Computed values

C5H6ClNO5 (P-1)
functional: HSE06
calculated least direct gap: 4.14 eV
calculated band gap with spin-orbit coupling: 4.01 eV

K7CaY2B15O30 (R32)
functional: HSE06
calculated least direct gap: 6.17 eV
calculated band gap with spin-orbit coupling: 6.15 eV

ZnMg3O4 (Pm-3m, No. 221)
functional: GW (G0W0@r2SCAN)
calculated least direct gap: 6.38 eV
quasiparticle weight at valence top: 0.80
quasiparticle weight at conduction bottom: 0.85
calculated band gap with spin-orbit coupling: 5.11 eV
calculated least direct gap with spin-orbit coupling: 6.37 eV

FeCu2O4 (Pm, No. 6)
functional: r2SCAN+U
calculated least direct gap: 0.64 eV

Na2CsBSeS2 (Pmmn, No. 59)
functional: r2SCAN+rVV10
calculated least direct gap: 2.70 eV

C15H11N5O (P-1)
functional: HSE06
calculated least direct gap: 2.88 eV
calculated band gap with spin-orbit coupling: 2.84 eV

Rb2H6TeO10S (P21/c, No. 14)
functional: HSE06
calculated least direct gap: 5.50 eV
calculated band gap with spin-orbit coupling: 5.49 eV
calculated least direct gap with spin-orbit coupling: 5.51 eV

VNa6Br8 (Fm-3m, No. 225)
functional: HSE06
calculated least direct gap: 4.19 eV

Ce2ICl5 (Pm, No. 6)
functional: r2SCAN+U
calculated least direct gap: 1.91 eV
calculated band gap with spin-orbit coupling: 1.79 eV

Cs2KF3 (Immm)
functional: HSE06
calculated least direct gap: 7.40 eV
calculated band gap with spin-orbit coupling: 7.39 eV

Cs3RhH6 (Fm-3m)
functional: HSE06
calculated least direct gap: 4.29 eV
calculated band gap with spin-orbit coupling: 4.16 eV
calculated least direct gap with spin-orbit coupling: 4.16 eV

V3Se4 (C2/m, No. 12)
functional: HSE06
calculated least direct gap: 0.53 eV

WCa3O6 (R-3, No. 148)
functional: HSE06
calculated least direct gap: 4.90 eV
calculated band gap with spin-orbit coupling: 4.83 eV
calculated least direct gap with spin-orbit coupling: 4.83 eV
experiment: WCa3O6 (P21/c): band gap = 3.6 eV (powder, diffuse reflectance)

K6Tl2Sb3 (C2/c)
functional: r2SCAN+rVV10
calculated least direct gap: 0.45 eV
calculated band gap with spin-orbit coupling: 0.34 eV

Ac2GaAlO6 (Fm-3m)
functional: HSE06
calculated least direct gap: 5.58 eV
calculated band gap with spin-orbit coupling: 5.43 eV
calculated least direct gap with spin-orbit coupling: 5.43 eV

Na3Tl3PuBr8 (R-3m)
functional: HSE06
calculated least direct gap: 0.47 eV

TiPbO3 (P2/c, No. 13)
functional: r2SCAN
calculated least direct gap: 3.17 eV
calculated band gap with spin-orbit coupling: 3.03 eV

C12H12O3S (P-1, No. 2)
functional: HSE06
calculated least direct gap: 4.13 eV
calculated band gap with spin-orbit coupling: 4.09 eV

Fe7Ca2O11 (C2/m, No. 12)
functional: HSE06
calculated least direct gap: 1.23 eV

VLaSrO4 (I4mm, No. 107)
functional: GW (G0W0@HSE06)
calculated least direct gap: 2.43 eV
calculated band gap with spin-orbit coupling: 2.40 eV
quasiparticle weight at valence top: 0.76
quasiparticle weight at conduction bottom: 0.78

Fe3Cs6Br14 (P1, No. 1)
functional: r2SCAN+U+rVV10
calculated least direct gap: 1.22 eV

Tl2Se5 (C2/m, No. 12)
functional: r2SCAN+rVV10
calculated least direct gap: 0.50 eV
calculated band gap with spin-orbit coupling: 0.40 eV

Pa2O3Br4 (C2/m, No. 12)
functional: HSE06
calculated least direct gap: 3.15 eV
calculated band gap with spin-orbit coupling: 2.89 eV
calculated least direct gap with spin-orbit coupling: 2.89 eV

C6H13Cl2NO (P-1)
functional: HSE06
calculated least direct gap: 6.54 eV
calculated band gap with spin-orbit coupling: 6.39 eV

double perovskite EuSr2SbO6
functional: HSE06
calculated least direct gap: 3.68 eV

ZnRb3B5O10 (P21/c, No. 14)
functional: HSE06
calculated least direct gap: 6.08 eV
calculated band gap with spin-orbit coupling: 6.04 eV

BaCd2SbAs (P3m1)
functional: HSE06
calculated least direct gap: 0.27 eV
calculated band gap with spin-orbit coupling: 0.06 eV
calculated least direct gap with spin-orbit coupling: 0.06 eV

Li10B14O25Br2 (F23, No. 196)
functional: HSE06
calculated least direct gap: 7.92 eV
calculated band gap with spin-orbit coupling: 7.83 eV

C14H12BrF3O2 (P21, No. 4)
functional: r2SCAN+rVV10
calculated least direct gap: 4.19 eV

Rb2KVH6 (Fm-3m)
functional: HSE06
calculated least direct gap: 3.16 eV

GeTa2O6 (Cc, No. 9)
functional: GW (G0W0@r2SCAN)
calculated least direct gap: 4.06 eV
quasiparticle weight at valence top: 0.78
quasiparticle weight at conduction bottom: 0.80
calculated band gap with spin-orbit coupling: 3.98 eV
calculated least direct gap with spin-orbit coupling: 3.98 eV

CeMnPuO6 (P42nm)
functional: HSE06
calculated least direct gap: 2.28 eV